{"formula": "NaTbO2", "sg": "I41/amd", "case": "(001)-plane biaxial strain: +0.5%", "xc": "HISS", "theoretical band gap [eV]": 5.96}
{"formula": "Cu2In", "sg": "C2/c", "xc": "WC", "volume [Å³/atom]": 14.7}
{"formula": "CsRbPdCl4", "sg": "Pmmm", "xc": "N12", "lowest optical phonon at the zone centre (negative if imaginary) [cm⁻¹]": 46.94, "mean electronic relative permittivity": 2.505, "long-wavelength refractive index (mean over directions)": 1.583}
{"formula": "CdPb3Se4", "sg": "Pm-3m", "xc": "PET-OMat-S (machine-learned potential)", "elastic Debye temperature [K]": 191.9}
{"formula": "SnTeS4", "sg": "C2/m", "xc": "HISS+SOC", "theoretical band gap [eV]": 1.45}
{"formula": "TiNb2Al2", "sg": "P4/mbm", "xc": "PBEsol", "density of states within about 0.2 eV of the Fermi level [states/eV per atom]": 0.777, "shear modulus (Hill average) [GPa]": 99.04, "Young's modulus (Hill average) [GPa]": 243.6, "elastic constant C11 [GPa]": 266.1, "elastic constant C12 [GPa]": 74.17, "elastic constant C13 [GPa]": 110.8}
{"formula": "ZrNbCr4", "sg": "F-43m", "xc": "r2SCAN", "volume [Å³/atom]": 14.3}
{"formula": "MgYAu2Hg2", "sg": "P-3m1", "xc": "r2SCAN+D3(BJ)-ATM+SOC", "volume [Å³/atom]": 20.8}
{"formula": "TaTi3", "sg": "I4/mmm", "case": "in the TaAl3 lattice", "xc": "TM", "density of states within about 0.2 eV of the Fermi level [states/eV per atom]": 1.408, "mean Fermi velocity [10⁵ m/s]": 2.745}
{"formula": "Ga7PAs6", "sg": "I-4m2", "case": "in the Ga7PSb6 lattice", "xc": "r2SCAN+SOC", "theoretical band gap [eV]": 0.00}
{"formula": "rock-salt TiN", "sg": "Fm-3m", "case": "+2.4% shear strain between [001] and [110]", "xc": "PBEsol+DMFT", "largest lasting moment of a d shell in the paramagnet [μB]": 0.108, "largest instantaneous moment of a d shell [μB]": 1.427, "mass enhancement of the quasiparticles": 1.188}
{"formula": "Hf5FeS6", "sg": "P-31m", "xc": "r2SCAN", "remark": "not the ground state", "density [g/cm³]": 9.430, "mean distance to the nearest neighbour [Å]": 2.577, "lattice constant a [Å]": 5.806, "lattice constant c [Å]": 6.880, "mean distance from Hf to its 6 nearest neighbours [Å]": 2.594, "mean distance from Fe to its 6 nearest neighbours [Å]": 2.564}
{"formula": "yttrium sulfide fluoride (YSF)", "sg": "Pnma", "xc": "LDA", "remark": "doubtful: it includes the strain energy of another functional's geometry", "energy of formation [eV/atom]": -3.20}
{"formula": "FeCo4Ge3", "sg": "P4/mmm", "xc": "PBEsol+SOC", "net moment [μB/atom]": 0.83}
{"formula": "MoN2", "sg": "P-6m2", "case": "-3% biaxial strain in the (0001) plane", "xc": "PET-MAD-S 1.6 (machine-learned potential)", "lowest optical phonon at the zone centre (negative if imaginary) [cm⁻¹]": 546.1, "mean lattice thermal conductivity at 300 K [W/(m K)]": 218.8, "lattice thermal conductivity across the c axis at 300 K [W/(m K)]": 211.0, "lattice thermal conductivity along the c axis at 300 K [W/(m K)]": 234.5, "mean lattice thermal conductivity at 300 K with a single isotope of each element [W/(m K)]": 300.6}
{"formula": "HfRuIr6", "sg": "P4/mmm", "xc": "MACE-MPA-0 (machine-learned potential)", "bulk modulus [GPa]": 325}
{"formula": "Co3Ni2", "sg": "C2/m", "xc": "PBEsol", "remark": "without LO-TO splitting", "top optical phonon [cm-1]": 277}
{"formula": "B2 iron monoaluminide", "xc": "r2SCAN", "net moment [μB/atom]": 0.40}
{"formula": "AuZn5", "sg": "P-62m", "xc": "PBEsol", "bulk modulus [GPa]": 114}
{"formula": "CdAl2S4", "sg": "I4/m", "xc": "r2SCAN", "volume [Å³/atom]": 23.1, "measured": "CdAl2S4 (I-4): volume = 22.82 Å³/atom (diffraction)"}
{"formula": "COSe", "sg": "R3m", "case": "in the COS lattice", "xc": "LDA+SOC", "theoretical smallest direct gap [eV]": 3.891}
{"formula": "AgCu2I4", "sg": "P-42m", "xc": "HSE06", "remark": "without LO-TO splitting", "top optical phonon [cm-1]": 147}
{"formula": "Sc2CuIn", "sg": "P4/mmm", "case": "on the lattice of Sc2AuIn", "xc": "BLYP", "theoretical band gap [eV]": 0.00}
{"formula": "ScMnAu4", "sg": "P4/mmm", "xc": "TPSS", "density of states within about 0.4 eV of the Fermi level [states/eV per atom]": 0.364, "spin polarisation near the Fermi level [%]": 1.74, "largest spin moment on one atom [μB]": 3.970}